Crystal & Space group & experiment & Functional & Result \\
\hline
BiK$_5$Cl$_8$ & I$\bar{4}$, #82 & - & r²SCAN+rVV10 & mean Bader charge (K) 0.85 e; mean Bader charge (Bi) 1.78 e; mean Bader charge (Cl) -0.75 e \\
NiCo$_2$Ca$_4$C$_5$ & C2/m, #12 & - & DFT (r2SCAN) & volume 15.5 Å³/atom \\
In$_3$Cu$_8$Hf & R3m, #160 & - & DFT (r2SCAN) & resistivity times mean free path along worst axis 24.8 ×10⁻¹⁶ Ω m² \\
GaMgAgSe$_3$ & Cm, #8 & - & GW (G0W0@r²SCAN) & computed band gap 1.59 eV \\
Sc2B3C2 & Cmmm & - & DFT (r2SCAN) & plasma frequency 4.73 eV; rms Fermi velocity 5.62 ×10⁵ m/s; resistivity times mean free path 13.1 ×10⁻¹⁶ Ω m²; lowest plasma frequency 4.34 eV; highest plasma frequency 5.29 eV; resistivity times mean free path along best axis 10.5 ×10⁻¹⁶ Ω m² \\
MnTe & F$\bar{4}$3m, #216 & MnTe (F-43m): bulk modulus = 37 GPa (film, from Brillouin-scattering elastic constants) & r²SCAN+rVV10 & gap slope with pressure -51.2 meV/GPa; computed gap slope with log volume 2.16 eV; computed least direct gap slope with log volume 2.16 eV; log moment slope with log volume 0.22; hydrostatic bulk modulus 42.2 GPa \\
Ru$_5$Sc$_2$B$_2$Sb & P4/mbm, #127 & - & DFT (r2SCAN) & wavelength (dip in reflectance) 630 nm; reflectance (dip in reflectance) 42 % \\
AgCuMg$_2$ & P4/mmm, #123 & - & DFT (r2SCAN) & wavelength (dip in reflectance) 660 nm; reflectance (dip in reflectance) 68 % \\
NbNi4Ru & F-43m & - & DFT (r2SCAN) & site moments (Nb) -0.17 μB; site moments (Ni) 0.48 μB; site moments (Ru) 0.73 μB \\
quaternary Heusler AlCoFeTi & - & - & DFT (r2SCAN) & mean Bader basin volume (Ti) 8.9 Å³; mean Bader basin volume (Fe) 16.3 Å³; mean Bader basin volume (Co) 16.9 Å³; mean Bader basin volume (Al) 5.7 Å³ \\
spinel Co$_2$ZnO$_4$ & - & - & r²SCAN+U & mean electron effective mass 0.95 m_e \\
Rh2MnSb & I4/mmm & - & DFT (r2SCAN) & interband ε2 (0.5 eV) 13; interband ε2 (0.75 eV) 12; interband ε2 (1 eV) 13; interband ε2 (1.25 eV) 14; interband ε2 (1.5 eV) 17; interband ε2 (2 eV) 16 \\
MoPr$_3$O$_7$ & P2$_1$2$_1$2$_1$, #19 & - & r²SCAN+U shifted to the HSE06 gap & refractive index at long wavelengths 2.19; electronic permittivity 4.80; refractive index at 589 nm 2.33; birefringence at long wavelengths 0.074; birefringence at 589 nm 0.110; onset of direct absorption at 1 per μm 2.16 eV \\
Al$_2$AuCo & P4/mmm, #123 & - & DFT (r2SCAN) & shear modulus 72.7 GPa; Young's modulus 190 GPa; Poisson ratio 0.30; density 9.37 g/cm³; hydrostatic bulk modulus 161 GPa; universal anisotropy index 0.47 \\
AgGaAl4S8 & P-42m & - & hybrid DFT (HSE06) & computed band gap 3.01 eV \\
UNaRbBr$_6$ & P$\bar{3}$1c, #163 & - & r²SCAN+U & sizes of spin moments (with spin-orbit coupling, U) 1.85 μB; net spin moment (with spin-orbit coupling) 1.90 μB per formula unit \\
Cu$_2$CoMn$_3$P$_6$O$_{24}$ & P1, #1 & - & r²SCAN+U & magnetisation 0.056 T \\
Ga$_6$CuPd$_5$ & Cmmm, #65 & - & DFT (r2SCAN) & absorption of a small sphere in water (400 to 700 nm) 24 μm²/μm³; absorption of a small sphere in water (700 to 1350 nm) 3.9 μm²/μm³ \\
ErHoNCl$_3$ & C2/m, #12 & - & r²SCAN+rVV10 & electron density of states mass 1.5 m_e; effective density of conduction states at 300 K 4.8e+19 per cm³; distance to the next conduction band 1.46 eV; hole mass 2.4 m_e; hole density of states mass 8.0 m_e; effective density of valence states at 300 K 5.7e+20 per cm³ \\
Al$_5$ZnRu$_6$ & Immm, #71 & - & DFT (r2SCAN) & width of hyperbolic range 0.00 eV; mean interband ε2 from 800 to 2500 nm 18 \\
In$_2$Pd$_3$Sc & P4/mmm, #123 & - & DFT (r2SCAN) & quadrupole coupling size (In) 70.3 MHz; highest NQR line (In) 11.7 MHz \\
Bi$_2$LaBa$_3$O$_9$ & P$\bar{3}$m1, #164 & - & DFT (r2SCAN) & quadrupole coupling size (Bi) 48.0 MHz; highest NQR line (Bi) 8.00 MHz \\
ZrMgN$_2$ & R$\bar{3}$m, #166 & - & DFT (r2SCAN) & gap slope with pressure -7.8 meV/GPa; computed gap slope with log volume 1.47 eV; computed least direct gap slope with log volume 0.97 eV; hydrostatic bulk modulus 188 GPa \\
PuCeLi$_2$F$_8$ & I$\bar{4}$, #82 & - & r²SCAN+U & formation energy -3.92 eV/atom \\
Ag$_2$GeSbS$_4$ & Pmn2$_1$, #31 & - & DFT (r2SCAN) & mean Bader charge (Ag) 0.45 e; mean Bader charge (Ge) 1.36 e; mean Bader charge (Sb) 0.92 e; mean Bader charge (S) -0.80 e \\
ULi$_3$O$_4$ & I4/mmm, #139 & - & r²SCAN+U & shear modulus 69.2 GPa; Young's modulus 170 GPa; Poisson ratio 0.23; density 6.41 g/cm³; hydrostatic bulk modulus 100 GPa; universal anisotropy index 0.17 \\
BaIr2P2 & I4/mmm & - & DFT (r2SCAN) & absorption of a small sphere in water (400 to 700 nm) 15 μm²/μm³; absorption of a small sphere in water (700 to 1350 nm) 9.3 μm²/μm³ \\
AlYSrS$_4$ & P2$_1$/m, #11 & - & r²SCAN + SOC & valence spin splitting 0.00 meV; valence spin splitting coefficient α 0.00 eV Å; conduction spin splitting 0.00 meV; conduction spin splitting coefficient α 0.00 eV Å \\
IrFeTe$_4$ & P2$_1$/c, #14 & - & DFT (r2SCAN) & formation energy -0.18 eV/atom \\
Sn2GeI6 & P-31m & - & r²SCAN+rVV10 & formation energy -0.45 eV/atom \\
NpLi$_2$Se$_3$ & Cmmm, #65 & - & hybrid DFT (HSE06) & computed least direct gap 1.79 eV \\
Sn$_6$CuSc$_2$ & Cmmm, #65 & - & DFT (r2SCAN) & mean Bader basin volume (Sc) 13.2 Å³; mean Bader basin volume (Cu) 15.1 Å³; mean Bader basin volume (Sn) 27.5 Å³ \\